Zr2TiN3 (space group Immm, no. 71) by optB88-vdW => average DOS within approximately ±0.2 eV of the Fermi level 0.400 states/eV per atom
Co2Ni2SiGe (space group P-6m2) by DFT-PBEsol => cell parameter a 3.891 Å, c-axis lattice parameter 4.965 Å, theoretical density 8.572 g/cm³, average nearest-neighbor distance ⟨d_NN⟩ 2.310 Å
Ba2TiZrO6 (space group P4/mmm, no. 123), on the lattice of Pb2TiZrO6 by r²SCANh => calculated E_g 3.57 eV; vs experimental value: unstrained Ba2TiZrO6 (alloy, Pm-3m): band gap 3.3 eV (diffuse reflectance)
Nb5O12 (space group C2) by DFT-PBE => cell parameter a 11.50 Å, b-axis lattice constant 7.962 Å, c-axis lattice parameter 6.619 Å, theoretical density 3.783 g/cm³, average nearest-neighbor distance ⟨d_NN⟩ 1.864 Å, lattice angle β of the conventional cell 108.1 deg
ZnCo2Ge (space group Fm-3m, no. 225) by DFT-PBEsol => calculated E_g 0.00 eV
ZrRuN2 (space group R-3m, no. 166), +1% biaxial strain in the (0001) plane by PET-OMAD-S+D3(BJ) (machine-learned potential) => E(ε) − E(0) 5.370 meV per atom, mean biaxial stress (tension positive) 7.649 GPa
3C-silicon carbide by Tersoff (force field) => bulk modulus B 224 GPa; vs experimental value: bulk modulus 225 GPa (β (3C), 298 K, from elastic constants)
MgPb3Se2Te2 (space group P3m1, no. 156) by DFT (LDA) => calculated E_g 0.71 eV
ordered Ga0.5Al0.5P (space group P3m1, no. 156), +3% uniaxial strain along [0001] by GFN1-xTB (tight binding) => volume 22.3 A^3/atom
Ba2YBiO6 (space group P4/mmm, no. 123) by DFT (LDA) (remark: doubtful) => harmonic average of the effective mass of holes over crystal directions 0.791 m_e
BaScInSi2 (space group Cmmm), +2.4% biaxial strain in the (001) plane by DFT-PBE => cell parameter a 11.24 Å, b-axis lattice constant 12.34 Å, c-axis lattice parameter 3.678 Å, theoretical density 4.599 g/cm³, average nearest-neighbor distance ⟨d_NN⟩ 2.817 Å, shortest bond length from Sc to its first coordination sphere 2.796 Å
ZrSnSe4 (space group P2/m, no. 10), +1.5% biaxial strain in the (100) plane by DFT-r2SCAN (remark: doubtful: the k-mesh, or the interpolation on it, may be too coarse) => average DOS within approximately ±0.2 eV of the Fermi level 0.165 states/eV per atom
AgCrMn3O8 (space group C2/m) by DFT-r2SCAN => net spin moment 0.00 Bohr magnetons per atom
SrCu2O2 (space group I41/amd, no. 141) by LDA+U => volume 13.7 A^3/atom
RbSn2AsBr2 (space group P-6m2, no. 187), +1.5% shear strain between [1-100] and [11-20] by DFT-PBEsol => calculated E_g 0.00 eV
CdMnSSe (space group R3m, no. 160) by AM05 (remark: doubtful: it includes the strain energy of another functional's geometry) => ΔE_f -0.39 eV/atom
GeSi5C6 (space group P31m, no. 157), on the lattice of SnSi5C6 by DFT-PBEsol => average nearest-neighbor distance ⟨d_NN⟩ 1.923 Å, mean distance d_avg of the 4 nearest atoms from the Ge site 2.003 Å
Sr4AgCuO8 (space group C2/m), -1.5% biaxial strain in the (001) plane by MACE-MPA-0 (machine-learned potential) => volume 14.1 A^3/atom
ordered Ge0.1Si0.9 (space group I-4, no. 82), on the lattice of SnSi9 by DFT-PBEsol (remark: doubtful) => m_e* 0.26 m_e
InLiO (space group P4/mmm, no. 123) by MACE-MPA-0 (machine-learned potential) => bulk modulus B 72 GPa
BaAl2ZrO6 (space group P4/mmm, no. 123) by SevenNet-0 (machine-learned potential) => elastic modulus C44 97.88 GPa, Poisson's ratio ν_H in the Hill approximation 0.295, longitudinal sound velocity v_l (polycrystalline) 7.519 km s⁻¹, transverse elastic wave velocity in the polycrystal 4.056 km s⁻¹, θ_D from elastic constants 608.1 K
WTi3C4 (space group R-3m, no. 166), +1.6% biaxial strain in the (10-10) plane, other dimensions held by DFT-PBEsol => average nearest-neighbor distance ⟨d_NN⟩ 2.158 Å, shortest bond length from W to its first coordination sphere 2.165 Å, largest W–ligand distance in the first coordination shell 2.179 Å
TiMoN (space group I-4m2, no. 119), -1.6% biaxial strain in the (001) plane by DFT-r2SCAN => average DOS within approximately ±0.2 eV of the Fermi level 0.427 states/eV per atom, E(ε) − E(0) 9.255 meV per atom, mean biaxial stress (tension positive) -8.120 GPa
BaAu2 (space group P6/mmm) by PET-MAD-S 1.6 (machine-learned potential) => ΔE_f -0.83 eV/atom
Co2PtNiSi4 (space group Pm) by SCAN => calculated E_g 0.00 eV
CdHg5Te6 (space group P31m, no. 157), +1.5% shear strain between [1-100] and [0001] by DFT-PBEsol => average nearest-neighbor distance ⟨d_NN⟩ 2.818 Å, shortest bond length from Hg to its first coordination sphere 2.818 Å, largest Hg–ligand distance in the first coordination shell 2.827 Å
Nb2CoCu (space group Pm, no. 6) by PET-OMat-S (machine-learned potential) => bulk modulus B 181 GPa
ordered Sn0.2Ge0.6Si0.2 (space group R3m, no. 160) by DFT (LDA) => average DOS within approximately ±0.2 eV of the Fermi level 0.059 states/eV per atom
WV3Se6Te2 (space group P3m1, no. 156), on the lattice of WMo3Se6Te2 by rev-vdW-DF2 => net spin moment 0.22 Bohr magnetons per atom
hafnium nitride (space group Fm-3m, no. 225), at 9 GPa by DFT-PBEsol => cell parameter a 4.453 Å, theoretical density 14.48 g/cm³, average nearest-neighbor distance ⟨d_NN⟩ 2.226 Å, mean distance d_avg of the 6 nearest atoms from the Hf site 2.226 Å; vs experimental value: HfN (cubic, Fm-3m) at ambient pressure: a = 4.53 Å (298 K), density 13.8 g/cm³ (298 K)
Ge2Pb9C (space group P3m1) by DFT-PBEsol => theoretical density 8.266 g/cm³, average nearest-neighbor distance ⟨d_NN⟩ 2.693 Å, cell parameter a 4.486 Å, c-axis lattice parameter 23.31 Å, average distance from the Pb site to the atoms in its nearest-neighbour shell 2.859 Å
ordered CoGe0.25Si0.75 (space group R3, no. 146), -0.5% biaxial strain in the (0001) plane by GFN1-xTB (tight binding) => volume 11.5 A^3/atom